Calculated properties

pyrite-type HInO2; WC; calculated band gap 1.63 eV [experimental value: HInO2 (Pmn21): optical gap = 3.7 eV (at an unstated temperature, by diffuse reflectance, on a powder)]
monoclinic silver carbonate, +1.5% equibiaxial strain in (100); PET-OMAD-S+D3(BJ) (machine-learned potential) (remark: without LO-TO splitting); highest phonon wavenumber at q = 0 (without LO–TO splitting) 1482 1/cm
PbSe, sheet; HSE03; electron affinity 3.04 eV
trigonal AuCdSn2 (space group P-3m1); PET-OMat-S (machine-learned potential); elastic tensor component C44 7.08 GPa